First-principles data

| compound | space group | system | functional | cell volume per atom [A^3/atom] | experiment |
|---|---|---|---|---|---|
| Zr$_{2}$TaRh | P4/mmm | - | rev-vdW-DF2 | 18.7 | - |
| LaCuO$_{2}$ | P6$_{3}$/mmc | - | PET-MAD-S 1.6 (machine-learned potential) | 17.9 | LaCuO2 (R-3m): volume = 18.10 Å³/atom (diffraction) |
| stannite Cu₂HgSnTe₄ | - | - | HISS | 30.0 | - |
| Ba3SrTa2O9 | P63/m | - | DFT (PBEsol) | 16.2 | volume = 16.35 Å³/atom (diffraction) |
| Cd$_{3}$ZnSe$_{4}$ | P$\bar{4}$3m | - | PET-MAD-S 1.6 (machine-learned potential) | 27.2 | - |
| Cd$_{3}$MgS$_{2}$Te$_{2}$ | R3m | - | r2SCAN meta-GGA | 29.5 | - |
| Cd$_{3}$ZnS$_{2}$Te$_{2}$ | P3m1 | at 6 GPa | HSE06 hybrid DFT | 26.0 | - |
| rock salt NaCl | Fm$\bar{3}$m | +2.4% biaxial strain in the (110) plane | DFT (PBEsol) | 22.8 | unstrained NaCl (Fm-3m): volume = 22.19 Å³/atom (diffraction) |
| YAu$_{5}$ | P$\bar{6}$2m | - | optB88-vdW | 19.5 | - |
| Sr$_{2}$Mg$_{2}$SiGe | P4mm | -2.25% uniaxial strain along [110] | TM | 25.0 | - |
| FeIn | Pm$\bar{3}$m | - | HSE06 hybrid DFT | 18.0 | - |
| Cs$_{2}$K$_{2}$H$_{3}$Br | Pmmm | - | PET-MAD-S 1.6 (machine-learned potential) | 33.4 | - |